First-principles data

Q: What does DFT-r2SCAN give for the (110) surface of TiCo2Al3 (P4/mmm) (4.0 Å film)?
A: The computed bandgap is 0.0 eV.

Task: estimate the HSEsol result for the (0 0 1) face of K2HgCl4 (C2/m) (20.6 Å thin film).
Answer: computed bandgap 3.9 eV

Q: What does DFT-PBEsol give for NbRu2NiAl2 (Amm2)?
A: The computed bandgap is 0.0 eV.

Task: estimate the DFT-HSE06 result for the (10-10) face of AlGeO3 (P-31m) (12.6 Å thin film).
Answer: computed bandgap 4.7 eV

Task: estimate the HSE06+D3(BJ) result for Mg2Ga2S5 (C2/m).
Answer: computed bandgap 2.5 eV

Q: What does DFT (LDA) give for the (11-20) face of MgZn3S3Se (P3m1) (9.7 Å thin film)?
A: The computed bandgap is 2.2 eV.

Q: What does DFT-HSE06 give for Ir6Pt4NiPd (P-1)?
A: The computed bandgap is 0.0 eV.

Q: What does DFT-HSE06 give for the (1 0 0) face of Ga2AlN2As (Imm2) (5.1 Å thin film)?
A: The computed bandgap is 0.0 eV.

Q: What does DFT-PBEsol give for VWSi4 (P4/mmm)?
A: The computed bandgap is 0.0 eV.

Q: What does DFT-PBEsol give for the (1 0 0) face of PtNi3 (I4/mmm) (7.2 Å thin film)?
A: The computed bandgap is 0.0 eV.

Q: What does DFT-HSE06 give for the (1 1 1) face of In3Sn (Pm-3m) (10.8 Å thin film)?
A: The computed bandgap is 0.0 eV.
In the lab, bulk In3Sn (I4/mmm) shows a band gap of 0 eV (a metal, no gap).

Task: estimate the HSE12s result for the (001) surface of LaNiCu2 (P-1) (12.0 Å film).
Answer: computed bandgap 0.0 eV

Task: estimate the HISS result for Sc3Ni2Ga (P4/mmm).
Answer: computed bandgap 0.0 eV

Q: What does DFT-HSE06 give for the (10-10) face of Zn6Se5Te (P31m) (18.1 Å thin film)?
A: The computed bandgap is 2.6 eV.

Q: What does HISS give for LaYPo2 (P4/mmm)?
A: The computed bandgap is 0.0 eV.

Task: estimate the DFT (LDA) result for PbSb2O6-type CaSb2O6 (P-31m).
Answer: computed bandgap 2.4 eV
Experimentally, CaSb2O6 (P-31m) has a band gap of 5.0 eV (powder, optical).

Task: estimate the DFT-PBEsol result for a (110) surface slab of RhPt2Ni2Al5 (~8 Å thick, indexed on the ordered crystal's axes).
Answer: computed bandgap 0.0 eV

Task: estimate the DFT-r2SCAN result for W2Nb2V3CrC6 (Pm).
Answer: computed bandgap 0.0 eV

Q: What does HISS give for the (11-20) surface of Sc2AsSe (R-3m) (7.6 Å film)?
A: The computed bandgap is 0.0 eV.

Task: estimate the HSEsol result for the (100) surface of Pd7CuAs2 (I4/mmm) (7.9 Å film).
Answer: computed bandgap 0.0 eV

Q: What does DFT-r2SCAN give for Ca2Pd (P-62m)?
A: The computed bandgap is 0.0 eV.

Q: What does AM05 give for LuLi3Ag2 (C2/m)?
A: The computed bandgap is 0.0 eV.

Q: What does DFT (LDA) give for the (0 0 1) face of Rh2MoO6 (P42/mnm) (13.5 Å thin film)?
A: The computed bandgap is 0.0 eV.

Task: estimate the QSGW result for ScAl2B3N6 (P31m).
Answer: computed bandgap 5.6 eV